Computed values

We ran PET-OMat-S+D3(BJ) (machine-learned potential) on PbCdI4 in No. 12 and found that its Voigt–Reuss–Hill shear modulus is 7.40 GPa, its Hill-averaged Young's modulus is 18.99 GPa and its Poisson's ratio (Voigt–Reuss–Hill average) is 0.283.
We ran DFT-r2SCAN on a copper atom occupying a platinum lattice site in Zr<sub>4</sub>PtAg in P4/mmm, #123 (1 of 4 replaced) and found that its electronic density of states near the Fermi level (within about 0.4 eV) is 0.626 states/eV per atom.
We ran DFT (LDA) on a (001) slab of UBiTe in P4/nmm, #129 (slab thickness = 8.9 Å) and found that its net spin moment is 0.86 μB per atom.
When a neutral H interstitial in Ba2WInO6 in Fm-3m (30-atom cell, from the pure elements) is calculated with r²SCAN+D3(BJ)-ATM (remark: doubtful: it includes the strain energy of another functional's geometry), the E<sub>f</sub> is 1.97 eV.
When a bromine atom occupying a fluorine lattice site (site 1 of 4) in MgAu<sub>2</sub>F<sub>8</sub> in P2<sub>1</sub>/c, #14 (1 of 32 replaced) is calculated with r²SCAN+D3(BJ), the substitution energy E<sub>sub</sub> is 2.09 eV.
We ran DFT-PBEsol on SrAgCu<sub>2</sub>Sb<sub>2</sub> in P-3m1, #164 (remark: without LO-TO splitting) and found that its highest optical phonon frequency at Γ is 176 1/cm.
When a (10-10) slab of Nb<sub>2</sub>GaN in P6<sub>3</sub>/mmc, #194 (slab thickness = 10.8 Å) is calculated with HSEsol, the computed bandgap is 0.00 eV.
When a (001) slab of CsAgSe<sub>4</sub> in P2<sub>1</sub>2<sub>1</sub>2<sub>1</sub>, #19 (slab thickness = 13.9 Å) is calculated with DFT-PBEsol, the ionization potential (IP) is 3.99 eV.
When CaLaAuGe in F-43m, #216 is calculated with HSE03, the electronic density of states near the Fermi level (within about 0.4 eV) is 0.248 states/eV per atom.
When Rh substituting for Al in Pt3Al in P4/mbm (1 in 8) is calculated with DFT-r2SCAN, the substitution energy E<sub>sub</sub> is 4.07 eV.
We ran r²SCAN+D3(BJ)-ATM+SOC on the (100) surface of HfTi2N2 in Immm (6.2 Å film) (remark: doubtful: it includes the strain energy of another functional's geometry) and found that its surface energy per unit area is 3.23 J m⁻².
When the (11-20) surface of KZnP in P-6m2 (10.1 Å film) is calculated with DFT-HSE06, the nearest-neighbor distance averaged over all atoms is 2.582 angstrom, the slab thickness between the outermost nuclei is 9.116 angstrom and the minimum interatomic distance is 2.196 angstrom.
We ran SCAN+rVV10 on NaTaO<sub>3</sub> in Cmcm, #63 and found that its computed width of the largest electronic gap close to E<sub>F</sub> is 2.844 eV and its computed occupied-unoccupied gap is 2.844 eV. In experiments on NaTaO3 (perovskite, Pnma), the band gap is 4.0 eV (powder, diffuse reflectance).
When a bismuth atom occupying a scandium lattice site in ScHfZr<sub>2</sub>N in P2/m, #10 (1 of 6 replaced) is calculated with DFT-r2SCAN, the electronic density of states near the Fermi level (within about 0.4 eV) is 0.810 states/eV per atom.
When a niobium atom occupying a tantalum lattice site in Ta<sub>2</sub>Mo<sub>9</sub> in P-1, #2 (1 of 6 replaced) is calculated with DFT-r2SCAN, the electronic density of states near the Fermi level (within about 0.4 eV) is 0.477 states/eV per atom.
When a two-dimensional (2D) nanosheet of VTeI in P2<sub>1</sub>/m, #11 (1L) is calculated with DFT (LDA), the highest spin moment of any atom is 1.872 Bohr magnetons.
When Ba<sub>2</sub>AuSe in Cmcm, #63 is calculated with DFT-HSE06 (remark: doubtful: it includes the strain energy of another functional's geometry), the formation enthalpy is -1.44 eV/atom.
When a (10-11) slab of Mo<sub>6</sub>Ni<sub>7</sub> in R-3m, #166 (slab thickness = 8.0 Å) is calculated with HSEsol, the work function Φ is 4.50 eV.
We ran MACE-MPA-0 (machine-learned potential) on Ti<sub>2</sub>NiPd<sub>5</sub> in I4/mmm, #139 and found that its average volume per atom is 14.6 Å³/atom.
We ran optB88-vdW on a (001) slab of V<sub>3</sub>B<sub>3</sub>C in Cmcm, #63 (slab thickness = 5.9 Å) and found that its work function Φ is 4.89 eV.
When LaRhSi<sub>2</sub> in Cmcm, #63 is calculated with PET-OMat-S (machine-learned potential) (remark: without LO-TO splitting), the highest optical phonon frequency at Γ is 347 1/cm.
We ran r²SCAN+SOC on the (110) surface of WIr in P4/mmm (7.8 Å film) and found that its work function Φ is 4.89 eV.
When a (110) slab of Sc<sub>5</sub>RhGa<sub>4</sub> in P4/mmm, #123 (slab thickness = 9.3 Å) is calculated with HSE12, the work function Φ is 3.84 eV.
We ran rev-vdW-DF2 on a neutral silver-on-gold antisite (site 2 of 2) in Mg<sub>2</sub>Sc<sub>2</sub>Au<sub>2</sub>AgZn in P-4m2, #115 (supercell size: 32 atoms) and found that its electronic density of states near the Fermi level (within about 0.4 eV) is 0.533 states/eV per atom.
When a neutral plutonium self-interstitial in PuPb<sub>2</sub> in I4<sub>1</sub>/amd, #141 (supercell size: 24 atoms) is calculated with DFT-PBEsol, the electronic density of states near the Fermi level (within about 0.4 eV) is 2.394 states/eV per atom, the spin polarization around the Fermi energy is 76.54 %, the net spin magnetisation per cell is 50.61 Bohr magnetons and the highest spin moment of any atom is 5.284 Bohr magnetons.
We ran HISS on LiPF<sub>6</sub> in Fm-3m, #225 and found that its computed bandgap is 11.70 eV.
We ran DFT-PBEsol on ZrTiN<sub>2</sub> in I4<sub>1</sub>/amd, #141 and found that its electronic density of states near the Fermi level (within about 0.2 eV) is 0.395 states/eV per atom.
When AlB<sub>3</sub>N<sub>2</sub>P<sub>2</sub> in Cm, #8 is calculated with SevenNet-0+D3(BJ) (machine-learned potential) (remark: without LO-TO splitting), the highest optical phonon frequency at Γ is 1067 1/cm.
We ran r²SCAN+rVV10 on CuCr2O4 in I41/amd and found that its spin polarization around the Fermi energy is 99.77 % and its highest spin moment of any atom is 2.458 Bohr magnetons. Experimentally, it has an ordered moment of 2.61 μB (for Cr, the total of its ferrimagnetic and antiferromagnetic components, at 2 K, by neutron diffraction, on a powder).
When ScInN2 in P3m1 is calculated with N12 (remark: doubtful), the average high-frequency dielectric constant is 7.143 and the direction-averaged n(0) is 2.673.
When a (11-20) slab of KAcSeTe in R3m, #160 (slab thickness = 7.0 Å) is calculated with DFT-PBEsol, the electron affinity χ is 2.60 eV.
When a neutral magnesium-on-gallium antisite (site 2 of 2) in MgAg<sub>5</sub>Ga<sub>6</sub> in C2/m, #12 (supercell size: 36 atoms) is calculated with DFT-r2SCAN, the average nearest-neighbor outward relaxation at the defect site is 0.018 angstrom and the largest host-atom relaxation distance is 0.072 angstrom.